Simulation summary

Compound & Space group & Case & Theory & Remark & Result & observed \\
\hline
LiTl2InF6 & Fm-3m & +2% uniaxial strain along [001] & PBE0@PBE & - & calculated lowest direct bandgap 5.990 eV & - \\
hexagonal GST-147 & - & +2% biaxial strain in the (0001) plane, other dimensions held & PBE0@PBE & doubtful: the step to a band edge, which was taken from another method's bands, may not hold here & calculated E_gap 0.73 eV & GeSb4Te7 (amorphous): optical gap = 0.5 eV (film, optical transmission) \\
TiRuO3 & R3c & at 5 GPa & DFT (r2SCAN) & - & a 4.830 Å; c-axis lattice parameter 14.94 Å; calculated density 6.499 g cm⁻³; average nearest-neighbor distance 1.953 Å; minimum first-shell distance around Ti 1.933 Å; distance from titanium to the furthest atom in its first coordination sphere 2.093 Å & - \\
tetragonal silver copper chloride (AgCuCl2) & P-4m2 & - & PBE+D3(BJ) & - & a 4.446 Å; calculated density 5.168 g cm⁻³; average nearest-neighbor distance 2.534 Å & - \\
α-beryllium bromide & - & -2.4% uniaxial strain along [001] & PBE+D3(BJ) & without LO-TO splitting & highest optical phonon frequency at Γ 600 1/cm & unstrained BeBr2 (Ibam): highest zone-centre phonon = 585 cm⁻¹ (powder, Raman spectroscopy) \\
tetragonal scandium titanium nitride (ScTiN2) & P4/mmm & at 15 GPa & DFT-PBEsol & without LO-TO splitting & highest optical phonon frequency at Γ 658 1/cm & - \\
trigonal LaYO3 (lanthanum yttrium oxide) & P3m1 & -3.6% biaxial strain in the (0001) plane & rev-vdW-DF2 & - & energy relative to the unstrained structure 34.02 meV/atom; half-trace of the in-plane stress tensor (compression negative) -10.43 GPa & - \\
rhombohedral Si5CGe4 & R3m & +3% uniaxial strain along [1-100], other dimensions held & PET-OMAD-S (machine-learned potential) & - & energy relative to the unstrained structure 7.603 meV/atom; axial stress under uniaxial loading (tensile positive) 4.110 GPa & - \\
monoclinic Fe-Co-Pd-Ni compound Fe2CoPdNi4 & C2/m & +1.5% uniaxial strain along [010] & EAM (force field) & - & energy relative to the unstrained structure 0.672 meV/atom; axial stress under uniaxial loading (tensile positive) 1.266 GPa & - \\
InGa3Te4 & P3m1 & - & PBE+D3(BJ) & - & C33 32.95 GPa; C44 12.34 GPa; ν (Hill average) 0.234 & - \\
monoclinic titanium molybdenum telluride (TiMoTe4) & P2_1/m & -3% biaxial strain in the (001) plane & SCAN & - & DOS within ~0.4 eV of E_F 0.399 states/eV per atom & - \\
Li2TaNbO6 & R3 & -0.75% uniaxial strain along [0001] & DFT-PBEsol & - & average transverse strain 0.221 % & - \\
monoclinic SnGeTe2 & Cm & - & DFT-PBEsol & - & formation enthalpy -0.19 eV per atom & - \\
tetragonal ZrSiO4 (zirconium silicate) & P-4m2 & - & DFT-PBEsol & - & V/N 10.0 A^3/atom & ZrSiO4 (I41/amd): volume = 10.90 Å³/atom (diffraction) \\
YSi2 & P6/mmm & - & DFT-PBEsol & - & bulk resistivity × MFP, basal plane 6.794 10⁻¹⁶ Ω m²; c-axis resistivity–mean free path product 11.11 10⁻¹⁶ Ω m² & - \\
monoclinic In3SbSeTe5 & Cm & - & PET-OMAD-S (machine-learned potential) & - & formation enthalpy -0.24 eV per atom & - \\